{"compound": "Zn₃CdO₄", "space_group": "Cm", "method": "r2SCAN", "r2SCAN electronic dielectric constant": 5.05}
{"compound": "Ni₇Ti₉Ge₈", "space_group": "Pm", "method": "r2SCAN", "bulk modulus B0 [GPa]": 164}
{"compound": "La4IrCu2Si3HCl", "space_group": "R3m", "system": "(0001) surface", "method": "r2SCAN", "surface energy σ [J/m²]": 0.28}
{"compound": "Be₅Mg₂KP₅", "space_group": "P6₃/mmc", "method": "r2SCAN+rVV10", "ΔEf [eV atom⁻¹]": -0.50}
{"compound": "α-NaFeO2-type BiKSe₂", "system": "neutral bismuth vacancy defect, Bi-rich limit", "method": "r2SCAN+rVV10", "ΔEf [eV]": 4.16}
{"compound": "Au₂Ag₉Sb", "space_group": "C2/m", "method": "r2SCAN", "atomic volume [A^3/atom]": 18.1}
{"compound": "Zn₂SeS", "space_group": "P4̄m2", "method": "r2SCAN+rVV10", "rigidity modulus [GPa]": 32, "Young's modulus [GPa]": 85}
{"compound": "SnCo₄Mn", "space_group": "F4̄3m", "method": "r2SCAN", "net magnetization [μB/atom]": 1.87}
{"compound": "MnCoP", "space_group": "Pnma", "system": "(210) surface", "method": "r2SCAN", "surface energy σ [J/m²]": 1.63}
{"compound": "Cd11Zn4AlPTe15", "space_group": "Cm", "method": "HSE06", "calculated density [g/cm3]": 5.50, "formation energy ΔEcp relative to the most competing phases [meV/atom]": 45}
{"compound": "UGe₇V₈O₃₂", "space_group": "Fmm2", "method": "r2SCAN+U", "remark": "the magnetic order is undecided", "highest magnetic moment on any atom [μB]": 1.36, "spontaneous magnetization [T]": 0.24, "lowest energy among non-FM spin configurations, referenced to FM [meV per magnetic atom]": -1}
{"compound": "Ca₃SiO", "space_group": "R3̄m", "method": "HSE06", "net magnetization [μB/atom]": 0.00}
{"compound": "AlInAs₂", "space_group": "P4̄m2", "system": "(001) face", "method": "r2SCAN", "surface energy σ [J/m²]": 0.77}
{"compound": "Cu2Se", "space_group": "P43212", "lab value": "Cu2Se (α): formation enthalpy -59.3 kJ/mol (298.15 K, direct synthesis calorimetry)", "method": "r2SCAN", "ΔEf [eV atom⁻¹]": -0.10}
{"compound": "NaCl-type baria", "lab value": "density 5.992 g/cm³, cohesive energy 984 kJ/mol (heats of formation)", "method": "r2SCAN", "calculated density [g/cm3]": 5.98, "formation energy ΔEcp relative to the most competing phases [meV/atom]": -511, "cohesive energy [eV atom⁻¹]": 5.20}
{"compound": "SiSe2", "space_group": "P2/c", "lab value": "SiSe2 (Ibam): volume 28.25 Å³/atom (diffraction)", "method": "r2SCAN+rVV10", "atomic volume [A^3/atom]": 27.9}